Simulation summary

Compound  Space group  System  Theory  Remark  Result  measured
GeMo2Si7W2  P4mm  -  LAK  -  electronic density of states near the Fermi level (within about 0.4 eV) 0.087 states/eV per atom  -
PtSi  Pm-3m  at 1.5 GPa  PBE  without LO-TO splitting  highest-frequency Γ mode without LO–TO splitting 101 cm⁻¹  -
N2TaV  P4/mmm  -  PET-OMat-S (machine-learned potential)  -  formation energy per atom -1.02 eV atom⁻¹  -
CdIn2Se4  P-42m  -0.5% biaxial strain in the (001) plane  mBJ  doubtful  directionally averaged hole effective mass (harmonic mean) 0.560 m_0  -
MgHF  F-43m  -  PBEsol  -  minimum optical phonon frequency ω_min at the Γ point (imaginary modes negative) 278.1 cm⁻¹; mean electronic dielectric constant ε∞ 2.930; isotropically averaged refractive index n(λ → ∞) 1.712; extraordinary minus ordinary refractive index 0.000  -
Sb2Se5Sn2  Cm  biaxially strained by +1.6% in the (001) plane  PBEsol  -  atomic volume 28.0 Å^3/atom  -
BiClTe  P6_3mc  under uniaxial strain of -0.75% in the [0001] direction  r²SCAN+D3(BJ)  -  lattice constant a 4.269 Å; length of lattice vector c 12.54 Å; calculated density 6.243 g/cc; mean nearest-neighbor separation 2.986 Å; distance from bismuth to the closest atom in its first coordination shell 2.973 Å; longest Bi–neighbour distance in the first coordination sphere 3.014 Å  BiClTe (hexagonal layered low-pressure phase, P63mc): a = 4.245, c = 12.399 Å (single crystal, single-crystal XRD)
Ag9BiIn2  P2/m  -  r2SCAN  -  electronic density of states near the Fermi level (within about 0.4 eV) 0.272 states/eV per atom  -